Computed values

Task: estimate the GGA-PBEsol result for Na2MnCoAs2 (space group No. 115).
Answer: DOS near E_F (about ±0.4 eV) 0.577 states/eV per atom and spin polarization P close to the Fermi level 0.93 %

Q: What does PET-OMat-S (machine-learned potential) give for Sn5SeTe4 (space group No. 166)?
A: The shear modulus (VRH average) is 20.40 GPa, the VRH Young's modulus is 52.41 GPa, the elastic stiffness constant C11 is 67.15 GPa, the elastic stiffness constant C12 is 21.30 GPa, the elastic stiffness constant C13 is 33.72 GPa and the elastic stiffness constant C33 is 52.81 GPa.

Q: What does GGA-PBE give for the (010) surface plane of TaAl (space group No. 65) (14.8 Å thick film)?
A: The electron work function is 4.1 eV.

Task: estimate the PBE+D3(BJ) result for the (11-20) surface plane of LiBSe2 (space group No. 156) (3.5 Å thick film).
Answer: EA 3.4 eV

Task: estimate the GGA-PBEsol result for a neutral cesium monovacancy (V_Cs) (3-fold site) in anti-PbCl2-type Cs2Se (24-atom cell, Cs-rich growth conditions).
Answer: energy of formation 2.4 eV

Q: What does GGA-PBEsol give for dolomite CaMgC2O6?
A: The cell length a is 4.814 Å, the c is 15.89 Å, the density is 2.882 g/cm^3, the average nearest-neighbor distance is 1.478 Å and the C–neighbour distance averaged over the 3 closest atoms is 1.291 Å.
Experiment gives it a = 4.807, c = 16.003 Å (dolomite, natural crystal, Mg site 1% Ca) and a density of 2.85 g/cm³ (dolomite, specific gravity).

Q: What does PBE0@PBE give for neutral beryllium on the zinc site (Be_Zn) in BeZnSe2 (space group No. 156) (supercell of 36 atoms)?
A: The calculated widest DOS gap near the Fermi level E_F is 4.144 eV and the calculated energy gap between occupied and unoccupied states is 4.144 eV.

Task: estimate the PBE+D3(BJ) result for a two-dimensional crystal of LaYGeI2 (space group No. 160) (3-layer stack).
Answer: average nearest-neighbor distance 3.057 Å, z_max − z_min of the atomic positions 28.49 Å and average spacing between adjacent layers 10.59 Å

Task: estimate the HSE06@PBE result for GaAlSb2 (space group P-4m2).
Answer: calculated minimum vertical band gap 1.292 eV

Task: estimate the MACE-MPA-0 (machine-learned potential) result for a neutral tantalum monovacancy (V_Ta) (site 3 of 3) in Ta6AlSiC4 (space group No. 187) (supercell size: 48 atoms, reference: pure elements).
Answer: energy of formation 4.3 eV

Q: What does HSE03 give for thortveitite (Sc2Si2O7)?
A: The calculated VBM–CBM gap is 6.1 eV.

Q: What does rev-vdW-DF2 give for tetragonal SrTiO3 (space group No. 140)?
A: The calculated minimum vertical band gap is 2.001 eV.
Experimentally, SrTiO3 (I4/mcm) has a band gap of 3.2 eV (single crystal, 4.2 K, spectroscopic ellipsometry).

Task: estimate the r2SCAN meta-GGA result for MgCdZnO3 (space group No. 11).
Answer: reciprocal of the direction-averaged inverse hole effective mass 0.937 m₀

Q: What does WC give for the (110) surface of B2 ScCd (space group Pm-3m) (12.3 Å film)?
A: The DOS near E_F (about ±0.2 eV) is 1.217 states/eV per atom.

Q: What does GGA-PBE give for BaAlBTiO6 (space group No. 146)?
A: The B_0 is 89 GPa.

Task: estimate the HSE06@PBE result for the (11-20) surface of ZnGaPS (space group R3m) (3.8 Å film).
Answer: calculated minimum vertical band gap 3.549 eV